| crystal | space group | case | functional | remark | result | experiment |
|---|---|---|---|---|---|---|
| Mn3AuZn4 | Cmmm | - | DFT (PBEsol) | - | density of states within about 0.2 eV of the Fermi level 0.622 states/eV per atom; spin polarisation near the Fermi level -50.21 %; largest spin moment on one atom 2.976 μB | - |
| cubic PbTiO3 | Pm-3m | - | r2SCAN+rVV10 | - | calculated smallest direct gap 1.980 eV | - |
| AlVC2 | P3m1 | +1% biaxial strain in the (0001) plane | DFT-LDA | - | density of states within about 0.2 eV of the Fermi level 0.281 states/eV per atom | - |
| ZrAg2 | I4/mmm | - | DFT (PBE) | - | lowest optical phonon at the zone centre (negative if imaginary) 130.9 cm⁻¹ | - |
| MnFePtNi | Pmmm | under uniaxial strain of -3% in the [001] direction | DFT (PBEsol) | - | lattice constant a 3.684 Å; lattice constant b 3.706 Å; lattice constant c 3.570 Å; density 12.42 g/cm³; mean distance to the nearest neighbour 2.565 Å; shortest distance from Pt to its first shell of neighbours 2.565 Å | - |
| CsCl-type LiAg | Pm-3m | - | r2SCAN meta-GGA | - | volume 15.6 Å³ per atom | volume = 15.90 Å³/atom (diffraction) |
| Ga4AsP3 | P-43m | ε = +2.4% along [110], all other strain components zero | PET-MAD-S 1.6 (machine-learned potential) | - | energy relative to the unstrained cell 5.207 meV/atom; uniaxial stress, positive in tension 3.267 GPa | - |
| Co2RuSi | Fm-3m | - | RPBE | - | density of states within about 0.2 eV of the Fermi level 1.022 states/eV per atom; mean Fermi velocity 2.871 10⁵ m/s; spin polarisation near the Fermi level -48.56 %; largest spin moment on one atom 1.458 μB | - |
| CdMg4O5 | I-4m2 | - | PET-OMat-S (machine-learned potential) | - | lowest optical phonon at the zone centre (negative if imaginary) 77.29 cm⁻¹ | - |
| Fe2PtCo | I4/mmm | - | EAM (force field) | without LO-TO splitting | top optical phonon 268 cm⁻¹ | - |
| Pb2SSe | P2_1/m | under uniaxial strain of -1.2% in the [001] direction | DFT (PBE) | - | energy relative to the unstrained cell 0.648 meV/atom; uniaxial stress, positive in tension -0.582 GPa | - |
| Ga2AsSb | Pmm2 | (001) biaxial strain, ε = +1% | CHGNet 0.3.0 (machine-learned potential) | - | energy relative to the unstrained cell 0.483 meV/atom; mean in-plane stress, positive in tension 0.281 GPa | - |
| Mg2TlIn | F-43m | - | PBEsol+D3 | - | density of states within about 0.2 eV of the Fermi level 0.405 states/eV per atom | - |
| GaB5N4P2 | Cm | under 0.5 GPa pressure | PET-OMAD-S+D3(BJ) (machine-learned potential) | - | volume 11.9 Å³ per atom | - |
| Gd2MnAlO6 | R-3 | - | DFT (PBE) | - | volume 11.1 Å³ per atom | - |
| CSi3O8 | C2 | - | DFT (PBE) | - | hole mass (harmonic mean over directions) 2.138 m_e | - |